Cd2(OH)3Cl (Pnma): theory against experiment

Volume. Calculations give 14 Å³/atom with DFT (r2SCAN). In the lab it is 13.99 Å³/atom (diffraction).